{"formula": "Zr4Sb3", "sg": "I-43d", "xc": "HSE06", "calculated band gap [eV]": 0.00}
{"formula": "Fe3Ni12Rh", "sg": "P4/mmm", "xc": "r²SCAN", "formation energy [eV per atom]": -0.09}
{"formula": "CuGeAsS", "sg": "R3m", "xc": "r²SCAN+rVV10", "elongation of the equilibrium shape": 1, "flatness of the equilibrium shape": 1.432, "share of the equilibrium shape on its main form of face [%]": 35, "mean surface energy of the equilibrium shape [J/m²]": 0.69, "formation energy of a 5 nm particle [eV per atom]": -0.148, "sphericity of the equilibrium shape": 0.90}
{"formula": "LiMg6GaO8", "sg": "Fm-3m", "case": "(110) surface", "xc": "r²SCAN", "surface energy [J/m²]": 2.77}
{"formula": "Ba6Mg7F26", "sg": "Immm", "xc": "a hybrid's calculation of manganese's light (HSE06 ΔSCF on r²SCAN+U's structure, scaled to measurement)", "energy of Mn²⁺'s emission [eV]": 1.997}
{"formula": "Ca2Ta2O7", "sg": "P21/c", "xc": "HSE06", "calculated band gap [eV]": 5.96}
{"formula": "SmBN2", "sg": "R-3c", "xc": "r²SCAN", "remark": "4f moments left out", "magnetic moment [μB per atom]": 0.00}
{"formula": "PbZrO4", "sg": "Cmmm", "xc": "G0W0@r²SCAN", "electrons' onset of fast impact ionisation by G0W0 [eV]": 8.7, "lifetime of electrons 15 eV above the conduction bottom by G0W0 [fs]": 1.66, "calculated band gap by G0W0, as the ionisation rates use it [eV]": 2.63}